TiRuP (P-62m): calculated and measured properties

Lattice constant c: calculated: DFT-r2SCAN 3.667 Å; DFT-PBEsol 3.626 Å | experiment: 3.542 Å (ordered Fe2P type)
Lattice constant a: calculated: DFT-r2SCAN 6.221 Å; DFT-PBEsol 6.204 Å | experiment: 6.303 Å; 6.325 Å (ordered Fe2P type)
Band gap: calculated: HLE17 0.00 eV; DFT-PBE 0.00 eV; DFT-PBEsol 0.00 eV; rMS-RPBEl 0.00 eV; rev-vdW-DF2 0.00 eV; revPBE 0.00 eV; r²SCAN+rVV10 0.00 eV; DFT-HSE06 0.00 eV; DFT-r2SCAN 0.00 eV; r²SCAN+SOC 0.00 eV; DFT (LDA) 0.00 eV | experiment: 0 eV (a metal, no gap)